[LDA] YbVO4 [I41/amd]: unit cell dimension a = 6.963 Å, lattice parameter c = 6.134 Å [observed: a = 7.043, c = 6.247 Å]
[optB88-vdW] osmium diantimonide [#58]: unit cell dimension a = 6.015 Å, cell length b = 6.777 Å, lattice parameter c = 3.271 Å [observed: a = 5.912, c = 3.196 Å (on the paper's own axes)]
[revPBE+D3] AsClHg3S4 [#186]: unit cell dimension a = 7.513 Å, lattice parameter c = 8.616 Å [observed: a = 7.451, c = 9.003 Å (hexagonal)]
[HSE06+D3] A15 IrTi3: unit cell dimension a = 4.906 Å [observed: a = 5.002 Å (diffraction)]
[PBEsol] europium(III) tungstate [#15]: unit cell dimension a = 7.694 Å, cell length b = 11.370 Å, lattice parameter c = 11.456 Å, interaxial angle β = 109.57 deg
[BLYP] EuGa2Se4 [Fddd]: unit cell dimension a = 13.216 Å, cell length b = 22.104 Å, lattice parameter c = 22.415 Å [observed: a = 12.736, b = 21.336, c = 21.579 Å (diffraction, on the paper's own axes)]
[BLYP] barium magnesium tetrafluoride [#36]: unit cell dimension a = 4.172 Å, cell length b = 15.070 Å, lattice parameter c = 5.971 Å [observed: a = 4.126, b = 14.518, c = 5.821 Å (orthorhombic BaZnF4 type, single crystal, Cmc21 setting, single-crystal diffraction data from literature, on the paper's own axes)]
[RPBE] orthorhombic yttrium trifluoride: unit cell dimension a = 6.180 Å, cell length b = 7.061 Å, lattice parameter c = 5.061 Å [observed: a = 6.367, b = 6.858, c = 4.393 Å (orthorhombic beta-YF3 type, 293 K, Pnma setting, X-ray diffraction, on the paper's own axes)]